Within revPBE, TaSn in P-3m1, No. 164 is found to have a calculated band gap of 0.00 eV.
zinc-blende InAs in F-43m (+1.5% uniaxial strain along [111]) was studied in DFT-PBE, where its volume equals 30.1 Å³ per atom. Experiment gives unstrained InAs (F-43m) a volume of 27.79 Å³/atom (diffraction).
Within DFT (LDA), indium antimonide (InSb) in P63/mmc, No. 194 is found to have a volume of 27.3 Å³ per atom. Measurements on InSb (F-43m) find a volume of 34.12 Å³/atom (diffraction).
Within DFT-PBEsol, HfZr in P-6m2, No. 187 (external pressure of 3 GPa) is found to have a volume of 21.5 Å³ per atom.
A sheet of MoS2 (+3% uniaxial strain along a shortest lattice vector, other dimensions held) was studied in DFT-PBEsol, where its lowest optical phonon at the zone centre (negative if imaginary) equals 279.9 cm⁻¹.
Within DFT-r2SCAN, Zn3CdTe4 in P63mc, No. 186 is found to have a formation energy of -0.55 eV per atom.
MoFeGa2Ge2 in P-4m2 (+1.6% uniaxial strain along [100], other dimensions held) was studied in DFT (LDA), where its mean distance to the nearest neighbour equals 2.500 Å, its shortest distance from Fe to its first shell of neighbours equals 2.540 Å and its longest distance from Fe to its first shell of neighbours equals 2.832 Å.
GaAlNP in P3m1, No. 156 was studied in DFT-r2SCAN (remark: without LO-TO splitting), where its highest zone-center phonon frequency equals 713 cm⁻¹.
MgCu2O4 in R3m, No. 160 was studied in MACE-MPA-0 (machine-learned potential), where its formation energy equals -1.19 eV per atom.
Within PET-OMAD-S (machine-learned potential), lithium thioindate (LiInS2) in Pmmm, No. 47 (remark: without LO-TO splitting) is found to have a highest zone-center phonon frequency of 312 cm⁻¹. Measurements on LiInS2 (Pna21) find a highest zone-centre phonon of 400 cm⁻¹ (at room temperature, by infrared reflectivity, on a single crystal).
Within r2SCAN+D3(BJ), In8TeSSe6 in R3m, No. 160 (-3% isotropic strain within the (0001) plane) is found to have a hole mass (harmonic mean over directions) of 0.295 m_e.
Within DFT-PBEsol, Co2GeSi in P21, No. 4 is found to have a volume of 11.3 Å³ per atom.
Within RPBE, PtGaAl in R-3m, No. 166 is found to have a density of states within about 0.2 eV of the Fermi level of 0.374 states/eV per atom.
Ge3Si in P-3m1, No. 164 was studied in GFN1-xTB (tight binding) (remark: without LO-TO splitting), where its highest zone-center phonon frequency equals 324 cm⁻¹.
Within DFT-PBEsol, 2H-silicon carbide ([1-100] axis strained uniaxially by +1.2%) is found to have a lowest optical phonon at the zone centre (negative if imaginary) of 252.4 cm⁻¹ and a mean electronic relative permittivity of 7.178. Experiment gives unstrained SiC (P63mc) an electronic permittivity of 6.51 (in the basal plane, long-wavelength limit of Cauchy fit to measured indices).
Within DFT-PBE, FeGa2Te4 in P-42m, No. 111 (external pressure of 3 GPa) is found to have a largest spin moment on one atom of 3.004 μB.
SrFeCO2 in P4/mmm, No. 123 was studied in DFT-PBE, where its volume equals 12.0 Å³ per atom.
Cs2HfI6 in Fm-3m (+1% biaxial strain in the (110) plane) was studied in DFT-PBE, where its volume equals 49.3 Å³ per atom. Experiment gives unstrained Cs2HfI6 (Fm-3m) a volume of 43.46 Å³/atom (diffraction).
Within PET-OMAD-S (machine-learned potential), Sn2Ge3Se3Te2 in R3m (remark: without LO-TO splitting) is found to have a highest zone-center phonon frequency of 178 cm⁻¹.
Pb2Si3Ge5 in I-4m2, No. 119 was studied in PET-MAD-S 1.6 (machine-learned potential), where its volume equals 25.2 Å³ per atom.
GeSi8C in Imm2 was studied in PET-OMAD-S (machine-learned potential), where its bulk modulus equals 99 GPa.
Within DFT-PBE, a nanosheet of Sc2SeTe2 is found to have an electron affinity of 4.91 eV.
Within PET-OMAD-S (machine-learned potential), K2Sr3La2O7 in Immm, No. 71 (uniaxial strain ∥ [100]: +2.4%, transverse dimensions constant) is found to have an energy relative to the unstrained cell of 4.300 meV/atom and a uniaxial stress, positive in tension of 2.949 GPa.
HfRe2 in P63/mmc (+1.5% biaxial strain in the (0001) plane, other dimensions held) was studied in DFT-r2SCAN (remark: without LO-TO splitting), where its highest zone-center phonon frequency equals 230 cm⁻¹.
ZrTiSe4 in P2/m, No. 10 (under biaxial strain of +1.5% in the (100) plane, other dimensions fixed) was studied in r2SCAN+D3(BJ), where its calculated smallest direct gap equals 0.315 eV.
Within SevenNet-l3i5 (machine-learned potential), ThNi2Ge2 in I4/mmm, No. 139 (+0.75% isotropic strain within the (001) plane) is found to have a volume of 17.1 Å³ per atom.
Within DFT-PBE, Pb2HfTiO6 in P4/mmm, No. 123 is found to have a hole mass (harmonic mean over directions) of 0.442 m_e.
Within SevenNet-l3i5 (machine-learned potential), CuInO2 in P4mm (at 3 GPa) (remark: doubtful: it relaxed to a cell whose proportions differ from the given one's by over 8%) is found to have a volume of 13.0 Å³ per atom. Measurements on CuInO2 (R-3m) at ambient pressure find a volume of 13.60 Å³/atom (diffraction).
Within DFT-PBE, HfZrGe2O8 in I-4 (+1.6% biaxial strain in the (001) plane) is found to have a strain normal to the (001) plane of -1.344 %.
Within RPBE+SOC, In2Bi in P6/mmm, No. 191 (remark: doubtful) is found to have a density of states within about 0.2 eV of the Fermi level of 0.454 states/eV per atom.
InTlBi2 in P3m1, No. 156 was studied in DFT-PBEsol, where its formation energy equals 0.17 eV per atom.
Within DFT-PBEsol, B2NP in R3m, No. 160 is found to have a shear modulus (Hill average) of 184.8 GPa, a Young's modulus (Hill average) of 434.1 GPa, an elastic constant C11 of 438.5 GPa, an elastic constant C12 of 98.83 GPa, an elastic constant C13 of 82.05 GPa and an elastic constant C33 of 614.4 GPa.